Calculated properties

In experiments on unstrained CsNdS2 (P63/mmc), a = 4.205 Å. PBEsol predicts that CsNdS2 (space group P63/mmc) (+1.5% biaxial strain in the (0001) plane) has a length of lattice vector a of 4.222 Å, a lattice parameter c of 15.64 Å, a density of 4.695 g cm⁻³, an average nearest-neighbor distance of 2.989 Å, a shortest S nearest-neighbour distance of 2.826 Å and a longest S bond length in the first coordination shell of 2.826 Å. PBEsol gives ordered ZnS₀.₄Se₀.₆ (space group Imm2) (uniaxially strained by +2.4% along [010], zero transverse strain) a strain-induced change in total energy of 4.380 meV atom⁻¹ and a uniaxial stress (+ tensile, − compressive) of 2.731 GPa. PBEsol predicts that InCuPdHf (space group F4̄3m) ((110) in-plane biaxial strain of +3%) has a min. optical phonon freq. at Γ (imag. as negative) of 82.79 cm-1. Experimentally, AlSb (F-43m) has a band gap of 1.58 eV (zincblende, 300 K). LDA predicts that zinc-blende aluminum antimonide has a computed band gap of 1.12 eV. PBEsol+SOC predicts that Au₂ZrYGe₂ (space group P3m1) has a density of states within about 0.2 eV of the Fermi energy of 0.568 states/eV per atom. BEEF-vdW predicts that Hf₃Se₄Te₂ (space group P3̄m1) has a density of states within about 0.2 eV of the Fermi energy of 0.191 states/eV per atom. PBEsol gives Na3Mg2BiO6 (space group C2/m) a VRH shear modulus G of 63.14 GPa, an isotropic Young's modulus in the Voigt–Reuss–Hill (VRH) scheme of 154.4 GPa, a VRH Poisson's ratio of 0.222, a polycrystalline longitudinal sound velocity of 5.923 km s⁻¹ and a transverse elastic wave velocity in the polycrystal of 3.539 km s⁻¹. r2SCAN gives LaSb2O4Cl (space group P4/mmm) (on the lattice of LuSb2O4Cl) an average nearest-neighbor distance of 2.304 Å and an average distance from the La site to its 8 nearest neighbors of 2.438 Å. Measurements on YNbO4 (C2/c) find a volume of 12.22 Å³/atom (diffraction). PBEsol gives yttrium niobate (YNbO₄) (space group C2/m) a V/N of 15.1 A^3/atom. SevenNet-l3i5 (machine-learned potential) gives ScCuIn (space group P63/mmc) (remark: without LO-TO splitting) a highest-frequency Γ mode without LO–TO splitting of 250 cm-1. LDA predicts that InIrRuTi (space group F4̄3m) has a computed band gap of 0.00 eV. HSE06+D3 gives GaPSe₄ (space group P4̄2c) a computed band gap of 2.53 eV. mBEEF predicts that SnZnCdSe₄ (space group I4̄) has an E_form of -0.54 eV/atom. AM05 gives Ag₂IrRuLa₄ (space group Pm) a density of states within about 0.4 eV of the Fermi energy of 0.668 states/eV per atom. PBEsol gives Hg₄CdS₄Se (space group R3m) a min. optical phonon freq. at Γ (imag. as negative) of 19.10 cm-1. HSE12s+SOC gives ZrIrPtZn (space group I-4m2) a computed band gap of 0.00 eV. HSE06 gives ordered In₀.₂Ga₀.₈Sb (space group Imm2) a computed band gap of 0.55 eV. MS1 predicts that Cd₂BeO₃ (space group Imm2) ((001) in-plane biaxial strain of -2.4%) has a strain-induced change in total energy of 5.614 meV atom⁻¹ and a mean biaxial stress (tension positive) of -2.951 GPa. HSE06 predicts that Be₂MgSeS₂ (space group Cc) has a V/N of 17.8 A^3/atom. HISS predicts that Ga₂NAs (space group R3m) has a density of states within about 0.2 eV of the Fermi energy of 0.074 states/eV per atom. PET-OMAD-S (machine-learned potential) gives BAl3SbAs3 (space group P3m1) a min. optical phonon freq. at Γ (imag. as negative) of 43.96 cm-1. PET-OMat-S (machine-learned potential) gives Nb₂WC₂Si (space group P6₃/mmc) a V/N of 12.9 A^3/atom. MACE-MPA-0 (machine-learned potential) predicts that InZrSc (space group I4mm) (remark: doubtful: it relaxed to a cell whose proportions differ from the given one's by over 8%) has a c44 of 70.90 GPa, a VRH Poisson's ratio of 0.283, a polycrystalline longitudinal sound velocity of 4.638 km s⁻¹, a transverse elastic wave velocity in the polycrystal of 2.551 km s⁻¹ and a Debye temperature from elastic constants of 298.7 K. HSE06 predicts that Cs₂SeI₄ (space group I4/mmm) (using the Cs₂TeI₄ cell parameters) (remark: without LO-TO splitting) has a highest-frequency Γ mode without LO–TO splitting of 137 cm-1.